Computed values

[MACE-MPA-0 (machine-learned potential)] Ge6PtS2Se5 [C2/m], P = 0.5 GPa (remark: doubtful: it relaxed to a cell whose proportions differ from the given one's by over 8%): volume = 23.5 A^3/atom
[DFT-r2SCAN] AsGa4N2Sb [P-4m2]: volume = 17.7 A^3/atom
[HSEsol] Co2As (dicobalt arsenide) [I4/mmm]: volume = 12.0 A^3/atom; vs lab value: Co2As (P-62m): volume = 12.40 Å³/atom (diffraction)
[DFT-PBEsol] InAu2Sb [P21/m], P21/m order with 60% unlike pairs: volume = 21.3 A^3/atom
[rVV10] Ni4Rh [I4/mmm], (001) biaxial strain, ε = -1%: volume = 11.8 A^3/atom
[MEAM (force field)] Co3Ni2 [P4/mmm]: volume = 11.0 A^3/atom
[DFT-r2SCAN] Co6Fe2Lu3Ni [R-3m]: volume = 14.2 A^3/atom
[DFT-PBEsol] Cd3Hg2Te6Zn [Cm], (001) biaxial strain, ε = +3%: volume = 34.4 A^3/atom
[DFT-PBEsol] Ag2BeSnTe4 [Ama2]: volume = 29.6 A^3/atom
[PET-OMat-S (machine-learned potential)] Ir5MnV2 [Amm2]: volume = 13.7 A^3/atom
[SevenNet-l3i5 (machine-learned potential)] ZrTi3Co2Ni2Ge4 [Pm]: volume = 14.4 A^3/atom
[PET-OMat-S (machine-learned potential)] Co2RhAl4 [R-3m]: volume = 13.6 A^3/atom
[PET-MAD-S 1.6 (machine-learned potential)] Ag3HSe [Pm-3m]: volume = 15.6 A^3/atom
[DFT-r2SCAN] P3WY [Cmcm]: volume = 28.0 A^3/atom
[BEEF-vdW] Mn3Ir [Pm-3m] (remark: doubtful): volume = 12.0 A^3/atom
[DFT-PBEsol] Bi2SbTe4 [Imma]: volume = 34.1 A^3/atom
[GFN1-xTB (tight binding)] Pb2SeTe [R-3m]: volume = 27.9 A^3/atom
[DFT-r2SCAN] B4GaP5 [R3m], (0001) biaxial strain, ε = -0.5%: volume = 13.0 A^3/atom
[rVV10] C14H12Cl6Si2 [P-1] (remark: doubtful: the cell isn't fully relaxed): volume = 13.0 A^3/atom; vs lab value: volume = 13.78 Å³/atom (293 K, diffraction)
[rVV10] Mo2TaS6 [C2/m]: volume = 19.4 A^3/atom
[optB88-vdW] NiPtSi4 [P21212]: volume = 15.3 A^3/atom
[DFT-r2SCAN] ScInGa2S6 [Imm2]: volume = 21.5 A^3/atom
[GFN1-xTB (tight binding)] Ag8Cu [C2/m], (100) biaxial strain, ε = +4.5%: volume = 19.0 A^3/atom
[SG4] Nb4Ga3 [P6/mmm], -0.5% uniaxial strain along [1-100]: volume = 16.1 A^3/atom
[MACE-MPA-0 (machine-learned potential)] CuHf6Mo [Pmmm]: volume = 20.0 A^3/atom
[PET-OMat-S (machine-learned potential)] Al3NiPt2 [R3m]: volume = 16.8 A^3/atom
[DFT-HSE06] CaCl3In [R3m]: volume = 32.3 A^3/atom
[DFT-r2SCAN] CaFeN2Sr [C2/m], -1.5% [100] uniaxial strain: volume = 17.6 A^3/atom
[DFT-PBEsol] CuRu3 [Pmm2]: volume = 13.0 A^3/atom
[PET-OMAD-S (machine-learned potential)] Ag6Ge2O7 [P21], +1% uniaxial strain along [001]: volume = 14.3 A^3/atom; vs lab value: unstrained Ag6Ge2O7 (P21): volume = 14.50 Å³/atom (diffraction)
[r2SCAN+D3(BJ)] Hf3STe5 [P3m1]: volume = 29.2 A^3/atom
[DFT (LDA)] K2O [R-3m] (remark: doubtful: it relaxed to a cell whose proportions differ from the given one's by over 8%): volume = 21.8 A^3/atom; vs lab value: K2O (Fm-3m): volume = 22.22 Å³/atom (diffraction)